{"compound": "CaGePt", "space_group": "#62", "method": "PBEsol", "total magnetic moment per atom [μB/atom]": 0.00}
{"compound": "B₄Co₃Mn", "space_group": "#11", "method": "r²SCAN", "total magnetic moment per atom [μB/atom]": 0.00, "experimental value": "Co0.75Mn0.25B (alloy, Pnma): saturation moment per atom 0.2646 μB (VSM)"}
{"compound": "GeNi₂PTb", "space_group": "#107", "method": "r²SCAN", "remark": "4f moments left out", "total magnetic moment per atom [μB/atom]": 0.00}
{"compound": "HfNTi₂", "space_group": "#20", "method": "r²SCAN", "total magnetic moment per atom [μB/atom]": 0.00}
{"compound": "Ba₃FeNb₂O₉", "space_group": "#164", "method": "r²SCAN", "remark": "the magnetic order is undecided", "total magnetic moment per atom [μB/atom]": 0.27}
{"compound": "TiWC2", "space_group": "R-3m", "method": "r²SCAN", "total magnetic moment per atom [μB/atom]": 0.00}
{"compound": "CuSe", "space_group": "Cmcm", "method": "r2SCAN+rVV10", "total magnetic moment per atom [μB/atom]": 0.00}
{"compound": "hexagonal molybdenum ditelluride", "method": "r2SCAN+D4", "total magnetic moment per atom [μB/atom]": 0.00}
{"compound": "AsCuSiZr", "space_group": "#129", "method": "r²SCAN", "total magnetic moment per atom [μB/atom]": 0.00}
{"compound": "silver manganese phosphate", "space_group": "#2", "method": "r2SCAN+U", "total magnetic moment per atom [μB/atom]": 0.00}
{"compound": "Hg₃Sb₃Zr₁₀", "space_group": "#189", "method": "r²SCAN", "total magnetic moment per atom [μB/atom]": 0.00}
{"compound": "Ge2Te3", "space_group": "R-3m", "method": "r2SCAN+D4", "total magnetic moment per atom [μB/atom]": 0.00}